First-principles data

HfTa2Nb3N6 in Pm, Zr substituting for Nb (site 1 of 3), 1 in 6 by DFT (PBEsol) → substitutional energy -1.1 eV
trigonal Al2Sc3YN6 in P3m1, No. 156 by DFT (r2SCAN) → theoretical largest gap near EF 0.590 eV, theoretical occupied-unoccupied gap 0.590 eV
cubic TiCo(110) slab in Pm-3m, No. 221, 16.6-Å-thick slab by RPBE (remark: doubtful) → total magnetic moment per atom 0.2 Bohr magnetons per atom
monoclinic BiSb3Se4Te2 in Pm, No. 6, freestanding sheet, 2 layers thick by HSE06@PBE (remark: doubtful) → E_vac − E_CBM 4.6 eV
alpha-GeSe in Pnma, sheet, 2 layers by PBE0@PBE → theoretical band-gap energy 2.1 eV [measured: GeSe (Pnma): band gap 1.26 eV (nanostructure, 4 layers, diffuse reflectance)]
monoclinic SiGe in Cm, No. 8, neutral Si monovacancy (site 5 of 5), 30-atom host supercell, Si-rich regime by DFT (PBE) (remark: doubtful: it includes the strain energy of another functional's geometry) → energy of formation 2.3 eV
LiFe6Ge4 in R-3m, (0001) surface, 6.4 Å film by DFT (PBEsol) → surface energy γ 1.8 J m-2
monoclinic GaAl2InSc4N8 in P2/m, No. 10, Si on the Al site, substituted fraction x = 1/4 by DFT (PBEsol) → unit cell dimension a 5.407 Å, unit cell dimension b 3.075 Å, c-axis lattice parameter 10.29 Å, lattice volume change on a per-atom basis 0.544 %
W2MoS5Se in Cm by DFT (PBE) → mh* (harmonic average over directions) 0.663 mₑ
tetragonal SnGe2N4 in I-42d, No. 122 by DFT (PBE) → average volume per atom 13 Å^3/atom
orthorhombic GaCuO2 in Pna2_1, No. 33, neutral Ga monovacancy, 32-atom host supercell by DFT (PBE) → M_tot per cell 2.999 μB, largest local magnetic moment (spin contribution) 0.346 μB
Pb2SeTe in R-3m, (11-20) surface, 6.7 Å film by DFT (PBEsol) → avg. NN distance rNN 3.014 Å, distance between the top and bottom atomic planes of the slab 4.507 Å, minimum nearest-neighbour distance 2.954 Å
monoclinic Cd3Zn2MgO6 in C2, No. 5 by DFT (PBEsol) (remark: doubtful: the gap is so narrow that the bands may be inverted) → electron effective mass 0.08 mₑ
tetragonal Zn4CdSe5(100) slab in I-4m2, No. 119, 8.1-Å-thick slab by DFT (PBEsol) → surface energy γ 0.4 J m-2
layered LiMoO2 in R-3m, (11-20) surface, 5.5 Å film by DFT (PBEsol) → VBM depth below vacuum 3.1 eV
wurtzite MgTe(10-10) slab in P6_3mc, No. 186, 7.9-Å-thick slab by HSE06@PBE → VBM depth below vacuum 6.4 eV
tetragonal Hf4Sr2PbBaO12 in I4/mmm, No. 139 by DFT-LDA (remark: doubtful: it includes the strain energy of another functional's geometry) → excess enthalpy over a mechanical mixture of P4/mmm BaSrHf2O6 and P4/mmm PbSrHf2O6 -0.361 meV/atom
tetragonal CuCo2 in I4/mmm, No. 139 by DFT (PBE) → mean density of states in a window of roughly ±0.4 eV centred on EF 0.984 states/eV per atom, electron spin polarization in an energy window around EF -62.85 %, largest local magnetic moment (spin contribution) 1.645 μB
Tl3ClBr2 in P-6m2, neutral Tl interstitial, under -2.4% of biaxial strain in the (0001) plane (on the ordered crystal's own axes), 24-atom cell by DFT (PBE) → maximum host-atom displacement Δr_max 0.862 Å
rhombohedral Zn2MgS3(11-20) slab in R3m, No. 160, 7.7-Å-thick slab by DFT (PBEsol) → theoretical band-gap energy 2.8 eV
triclinic NbTaAl2N4O2 in P1, No. 1, neutral Al monovacancy (site 1 of 2), 30-atom supercell, referenced to the pure elements by DFT (PBEsol) (remark: doubtful: it includes the strain energy of another functional's geometry) → energy of formation 10.7 eV
monoclinic Ti3LaSi4 in Pm, No. 6, Sb on the Si site (site 3 of 4), doped with 6.25% antimony by DFT (r2SCAN) → unit cell dimension a 5.284 Å, unit cell dimension b 3.762 Å, c-axis lattice parameter 7.230 Å, avg. dopant–NN distance (9 neighbors) 2.843 Å, lattice volume change on a per-atom basis 0.798 %
trigonal GeSSe in P3m1, No. 156, I on the S site, substituted fraction x = 1/9 by r2SCAN+rVV10 (remark: doubtful: it includes the strain energy of another functional's geometry) → substitutional energy -0.1 eV
rhombohedral ZrHf3Y4O14 in R-3m, No. 166 by SevenNet-l3i5 (machine-learned potential) → average volume per atom 13 Å^3/atom
orthorhombic ZnMg3O4 in Cmmm, No. 65, neutral Zn monovacancy, 32-atom supercell, referenced to the pure elements by DFT (PBE) (remark: doubtful: it includes the strain energy of another functional's geometry) → energy of formation 5.4 eV
monoclinic SnGaScMgN4 in Pm, No. 6, Si on the N site (next to 1 Ga, 2 Mg and 1 Sn), biaxially strained by +3.6% in the ordered crystal's own (100) plane, 1 out of 16 by MACE-MPA-0 (machine-learned potential) → substitutional energy 3.5 eV
tetragonal Sc2AlN3(001) slab in I4/mmm, No. 139, 13.1-Å-thick slab by DFT (r2SCAN) → surface energy γ 1.1 J m-2
trigonal Al2InP3 in P3m1, No. 156, Sn on the Al site (site 1 of 2), substituted fraction x = 1/8 by DFT (PBEsol) → substitutional energy 1.7 eV
tetragonal RuZrSr2O6 in I4/m, No. 87 by DFT (PBEsol) → mean density of states in a window of roughly ±0.4 eV centred on EF 0.290 states/eV per atom, electron spin polarization in an energy window around EF -69.03 %, largest local magnetic moment (spin contribution) 1.063 μB
cubic BAs in F-43m by DFT (PBE) → ΔHf 0.0 eV/atom
rhombohedral AlBi3O6 in R3, No. 146, Sn on the Bi site (site 3 of 3), substituted fraction x = 1/9 by revPBE → M_tot per cell 1 μB, largest local magnetic moment (spin contribution) 0.426 μB
orthorhombic TiZrSi2(010) slab in Pmn2_1, No. 31, 13.4-Å-thick slab by DFT (PBE) (remark: doubtful: it includes the strain energy of another functional's geometry) → surface energy γ 2.5 J m-2